* Zr2S3 (C2/m), [100] axis strained uniaxially by -1.5%: BLYP density of states within about 0.2 eV of the Fermi level 0.485 states/eV per atom
* InCuPbS3 (Cmcm): PET-OMat-S (machine-learned potential) volume 21.4 Å³ per atom
* CdSnO3 (R-3c), -2% biaxial strain in the (0001) plane: r²SCAN volume 12.2 Å³ per atom
* Ba2AuS2Br (R-3m): SCAN volume 37.3 Å³ per atom
* orthorhombic rhodium germanide, +0.75% shear, axes [010] and [001]: LDA density of states within about 0.2 eV of the Fermi level 0.482 states/eV per atom
* AlB6P7 (R3): r²SCAN hole mass (harmonic mean over directions) 0.288 m_e
* TaCoIr (Pmm2): MACE-MPA-0 (machine-learned potential) shear modulus (Hill average) 110.1 GPa, Young's modulus (Hill average) 291.4 GPa, highest zone-centre vibration of the computed cell 225.1 cm⁻¹, energy relative to the Pmmm order -1.582 meV/atom, Poisson's ratio (Hill average) 0.324, longitudinal speed of sound in a polycrystal 5.014 km/s
* PbCdSeTe (P-4m2): M06-SX calculated smallest direct gap 1.510 eV
* CrIr (P4/mmm), on the lattice of VIr: r²SCAN (remark: doubtful) elastic Debye temperature 414.5 K
* Ni3Sb (P6_3/mmc), 15 GPa: LAK calculated band gap 0.00 eV
* HfPtS4 (P1), at 3 GPa: r²SCAN0 calculated band gap 2.27 eV
* ordered Cs0.75Na0.25Te (Immm), [001] axis strained uniaxially by +0.8%: B1WC calculated smallest direct gap 1.669 eV
* Lu2SnO (P4/nmm), [110] axis strained uniaxially by +1.5%: GGA-PBEsol density of states within about 0.2 eV of the Fermi level 0.167 states/eV per atom, energy relative to the unstrained cell 2.633 meV/atom, uniaxial stress, positive in tension 2.899 GPa
* ordered Si0.5Ge0.4Sn0.1 (Imm2): evGW0@r²SCAN calculated smallest direct gap 0.596 eV
* TiTaNiCu2 (P4/nmm), -1.2% biaxial strain parallel to (110): r²SCAN strain normal to the (110) plane 0.999 %
* HfS3 (P21/m), +3% uniaxial strain along [100]: SCAN0 calculated smallest direct gap 2.857 eV; vs experiment: HfS3 (monoclinic ZrSe3-type, P21/m): smallest direct gap 2.3 eV (nanostructure, UV-vis-NIR absorption)
* ferruccite (NaBF4) (Cmcm), -1.2% uniaxial strain along [001]: MACE-MPA-0+D3(BJ) (machine-learned potential) volume 12.0 Å³ per atom; vs experiment: unstrained NaBF4 (Cmcm): volume 12.11 Å³/atom (diffraction)
* KTlBr2 (R-3m): HSE volume 37.9 Å³ per atom
* Hf5Ir (C2/m), cell parameters taken from Ta5Ir: HSE calculated band gap 0.00 eV
* La4Os4AlGa (C2): WC density of states within about 0.2 eV of the Fermi level 0.791 states/eV per atom
* PdHCl6 (C2/m): PET-MAD-S 1.6 (machine-learned potential) (remark: doubtful: it includes the strain energy of another functional's geometry) formation energy -0.35 eV per atom
* SrSnHf2O6 (P4/mmm): SevenNet-0 (machine-learned potential) elastic constant C44 65.65 GPa, Poisson's ratio (Hill average) 0.290, longitudinal speed of sound in a polycrystal 6.050 km/s, transverse speed of sound in a polycrystal 3.292 km/s, elastic Debye temperature 451.6 K
* La5CoSn (P4/mmm), -3.6% biaxial strain in the (001) plane, other dimensions held: GGA-PBEsol calculated band gap 0.00 eV
* Y3ScO6 (R-3), [0001] axis strained uniaxially by +1.5%: revTPSS calculated band gap 4.57 eV
* LuNi5 (P6/mmm): r²SCAN+SOC density of states within about 0.2 eV of the Fermi level 0.731 states/eV per atom, largest spin moment on one atom 0.456 μB, largest orbital moment on one atom, in size 0.034 μB
* KBiSn2O6 (R3): r²SCAN hole mass (harmonic mean over directions) 2.084 m_e, median energy of the optical transitions 7.392 eV
* Hf2TiRu (P4/mmm), +1.5% biaxial strain in the (001) plane, other dimensions held: GGA-PBEsol calculated band gap 0.00 eV
* ordered InP0.2As0.8 (Imm2), +0.75% biaxial strain parallel to (100): GFN1-xTB (tight binding) volume 28.0 Å³ per atom
* Ca3YPt4 (I4/mmm): PET-OMAD-S (machine-learned potential) lowest optical phonon at the zone centre (negative if imaginary) 51.95 cm⁻¹
* 3R-copper indium oxide: PBEsol+D3 volume 13.7 Å³ per atom; vs experiment: volume 13.60 Å³/atom (diffraction)
* CoPtPd2 (Pmmm): EAM (force field) (remark: without LO-TO splitting) highest zone-center phonon 238 cm⁻¹
* MgLa2Zn3Al4 (P-4m2): HSE bulk modulus 68 GPa